First-principles data

NaLaPt10 (P6/mmm) by PET-OMat-S (machine-learned potential) -> Hill-averaged shear modulus G$_{H}$ 68.05 GPa, modulus of elasticity (Hill average) 179.5 GPa, C$_{11}$ 225.5 GPa, C$_{12}$ 113.2 GPa, C$_{13}$ 123.9 GPa, C$_{33}$ 345.6 GPa
CsRbHfI$_{6}$ (F$\bar{4}$3m) by DFT-PBE -> Hill-averaged shear modulus G$_{H}$ 4.22 GPa, modulus of elasticity (Hill average) 10.82 GPa, C$_{11}$ 12.32 GPa, C$_{12}$ 6.27 GPa, C$_{44}$ 5.27 GPa
wurtzite CdTe (P63mc) by Stillinger-Weber (force field) -> Hill-averaged shear modulus G$_{H}$ 19.94 GPa, modulus of elasticity (Hill average) 51.76 GPa, C$_{11}$ 70.58 GPa, C$_{12}$ 30.35 GPa, C$_{13}$ 26.95 GPa, C$_{33}$ 73.94 GPa [experiment: CdTe (F-43m): shear modulus = 14.2 GPa; CdTe (cubic, F-43m): Young's modulus = 36.52 GPa]
ordered AlP$_{0.75}$As$_{0.25}$ (Amm2) by GFN1-xTB (tight binding) -> Hill-averaged shear modulus G$_{H}$ 35.76 GPa, modulus of elasticity (Hill average) 91.63 GPa, Voigt-Reuss-Hill Poisson ratio ν$_{VRH}$ 0.281, Vickers hardness (empirical model) 5.399 GPa, polycrystalline longitudinal sound velocity 6.631 km/s, transverse acoustic velocity v$_{T}$ in polycrystalline form 3.658 km/s
AgAuS (Cmcm) by DFT (LDA) -> Hill-averaged shear modulus G$_{H}$ 14.07 GPa, modulus of elasticity (Hill average) 38.63 GPa, Voigt-Reuss-Hill Poisson ratio ν$_{VRH}$ 0.372, polycrystalline longitudinal sound velocity 2.648 km/s, transverse acoustic velocity v$_{T}$ in polycrystalline form 1.194 km/s
Fe4Co3Ni (P4/mmm) by PET-OMat-S (machine-learned potential) -> Hill-averaged shear modulus G$_{H}$ 48.69 GPa, modulus of elasticity (Hill average) 133.0 GPa, C$_{11}$ 181.7 GPa, C$_{12}$ 163.6 GPa, C$_{13}$ 154.3 GPa, C$_{33}$ 180.1 GPa
Co$_{3}$NiCu (R3m) by EAM (force field) -> Hill-averaged shear modulus G$_{H}$ 66.26 GPa, modulus of elasticity (Hill average) 175.1 GPa, C$_{11}$ 281.0 GPa, C$_{12}$ 119.3 GPa, C$_{13}$ 92.80 GPa, C$_{33}$ 296.8 GPa
In$_{2}$BPSb$_{2}$ (P3m1) by PET-OMAD-S (machine-learned potential) -> Hill-averaged shear modulus G$_{H}$ 25.15 GPa, modulus of elasticity (Hill average) 66.05 GPa, C$_{11}$ 85.29 GPa, C$_{12}$ 36.62 GPa, C$_{13}$ 41.52 GPa, C$_{33}$ 131.9 GPa
ordered Sn$_{0.5}$Ge$_{1.5}$SiN$_{4}$ (Pm) by MACE-MPA-0 (machine-learned potential) -> Hill-averaged shear modulus G$_{H}$ 63.92 GPa, modulus of elasticity (Hill average) 169.6 GPa, Voigt-Reuss-Hill Poisson ratio ν$_{VRH}$ 0.327, Vickers hardness (empirical model) 9.652 GPa, polycrystalline longitudinal sound velocity 7.223 km/s, transverse acoustic velocity v$_{T}$ in polycrystalline form 3.665 km/s
CoAg$_{2}$Al$_{3}$ (P3m1) by MACE-MPA-0 (machine-learned potential) -> Hill-averaged shear modulus G$_{H}$ 37.47 GPa, modulus of elasticity (Hill average) 100.1 GPa, C$_{11}$ 147.1 GPa, C$_{12}$ 78.19 GPa, C$_{13}$ 68.45 GPa, C$_{33}$ 198.4 GPa
ZrSi5N8 (R-3m) by SevenNet-l3i5+D3(BJ) (machine-learned potential) -> Hill-averaged shear modulus G$_{H}$ 172.3 GPa, modulus of elasticity (Hill average) 426.3 GPa, C$_{11}$ 522.2 GPa, C$_{12}$ 163.8 GPa, C$_{13}$ 139.5 GPa, C$_{33}$ 502.4 GPa
ordered In$_{0.5}$Al$_{0.5}$P$_{0.75}$Sb$_{0.25}$ (Amm2) by PET-OMat-S (machine-learned potential) -> Hill-averaged shear modulus G$_{H}$ 30.97 GPa, modulus of elasticity (Hill average) 79.16 GPa, Voigt-Reuss-Hill Poisson ratio ν$_{VRH}$ 0.278, Vickers hardness (empirical model) 4.676 GPa, polycrystalline longitudinal sound velocity 4.996 km/s, transverse acoustic velocity v$_{T}$ in polycrystalline form 2.770 km/s
ordered Mg$_{0.2}$Zn$_{0.8}$O (R3m) by MACE-MPA-0+D3(BJ) (machine-learned potential) -> Hill-averaged shear modulus G$_{H}$ 41.49 GPa, modulus of elasticity (Hill average) 112.9 GPa, C$_{11}$ 211.5 GPa, C$_{12}$ 107.1 GPa, C$_{13}$ 90.16 GPa, C$_{33}$ 222.7 GPa
Al$_{3}$N$_{2}$P (P3m1) by PET-OMat-S (machine-learned potential) -> Hill-averaged shear modulus G$_{H}$ 75.25 GPa, modulus of elasticity (Hill average) 188.9 GPa, C$_{11}$ 220.9 GPa, C$_{12}$ 66.07 GPa, C$_{13}$ 70.13 GPa, C$_{33}$ 316.8 GPa
ordered SrZr$_{0.5}$Ti$_{0.5}$O$_{3}$ (P4/mmm) by MACE-MPA-0 (machine-learned potential) -> Hill-averaged shear modulus G$_{H}$ 94.12 GPa, modulus of elasticity (Hill average) 236.2 GPa, C$_{11}$ 286.9 GPa, C$_{12}$ 112.0 GPa, C$_{13}$ 85.93 GPa, C$_{33}$ 304.6 GPa
ordered AlP$_{0.2}$Sb$_{0.8}$ (R3m) by PET-OMat-S (machine-learned potential) -> Hill-averaged shear modulus G$_{H}$ 29.35 GPa, modulus of elasticity (Hill average) 74.31 GPa, C$_{11}$ 95.62 GPa, C$_{12}$ 33.80 GPa, C$_{13}$ 27.27 GPa, C$_{33}$ 107.9 GPa
B1 neodymium monotelluride by MACE-MPA-0 (machine-learned potential) -> Hill-averaged shear modulus G$_{H}$ 19.23 GPa, modulus of elasticity (Hill average) 51.88 GPa, C$_{11}$ 146.0 GPa, C$_{12}$ 13.09 GPa, C$_{44}$ 5.45 GPa, Voigt-Reuss-Hill Poisson ratio ν$_{VRH}$ 0.349
Ge (germanium) by GFN1-xTB (tight binding) -> Hill-averaged shear modulus G$_{H}$ 33.98 GPa, modulus of elasticity (Hill average) 87.66 GPa, C$_{11}$ 105.3 GPa, C$_{12}$ 51.61 GPa, C$_{44}$ 39.80 GPa, Voigt-Reuss-Hill Poisson ratio ν$_{VRH}$ 0.290 [experiment: shear modulus = 52 GPa (300 K), Young's modulus = 130 GPa, C11 = 129 GPa (single crystal, 300 K), C12 = 48.3 GPa (single crystal, 300 K), C44 = 68.3 GPa (diamond, 298 K, ultrasound), Poisson's ratio = 0.278 (close to -s12/s11, cube-axis value)]
SrCuN (P6$_{3}$/mmc) by MACE-MPA-0 (machine-learned potential) -> Hill-averaged shear modulus G$_{H}$ 39.91 GPa, modulus of elasticity (Hill average) 102.5 GPa, C$_{11}$ 137.8 GPa, C$_{12}$ 75.28 GPa, C$_{13}$ 38.10 GPa, C$_{33}$ 137.8 GPa
InScO$_{3}$ (R3c) by MACE-MPA-0+D3(BJ) (machine-learned potential) -> Hill-averaged shear modulus G$_{H}$ 73.28 GPa, modulus of elasticity (Hill average) 192.2 GPa, C$_{11}$ 283.5 GPa, C$_{12}$ 141.7 GPa, C$_{13}$ 110.9 GPa, C$_{33}$ 242.9 GPa
NbCoAl$_{10}$ (R$\bar{3}$) by PET-OMat-S (machine-learned potential) -> Hill-averaged shear modulus G$_{H}$ 54.40 GPa, modulus of elasticity (Hill average) 138.3 GPa, C$_{11}$ 158.9 GPa, C$_{12}$ 57.73 GPa, C$_{13}$ 70.59 GPa, C$_{33}$ 199.7 GPa
YCd$_{4}$PO$_{4}$ (P4/mmm) by DFT (r2SCAN) -> Hill-averaged shear modulus G$_{H}$ 40.54 GPa, modulus of elasticity (Hill average) 107.2 GPa, C$_{11}$ 175.3 GPa, C$_{12}$ 96.64 GPa, C$_{13}$ 53.63 GPa
ordered Ta$_{0.5}$Nb$_{0.5}$N (P$\bar{6}$m2) by PET-OMat-S (machine-learned potential) -> Hill-averaged shear modulus G$_{H}$ 178.4 GPa, modulus of elasticity (Hill average) 455.1 GPa, C$_{11}$ 565.6 GPa, C$_{12}$ 237.1 GPa, C$_{13}$ 207.3 GPa, C$_{33}$ 607.7 GPa
Al2NiAg (R3m) by MACE-MPA-0 (machine-learned potential) -> Hill-averaged shear modulus G$_{H}$ 34.29 GPa, modulus of elasticity (Hill average) 92.61 GPa, C$_{11}$ 137.8 GPa, C$_{12}$ 84.39 GPa, C$_{13}$ 72.60 GPa, C$_{33}$ 201.3 GPa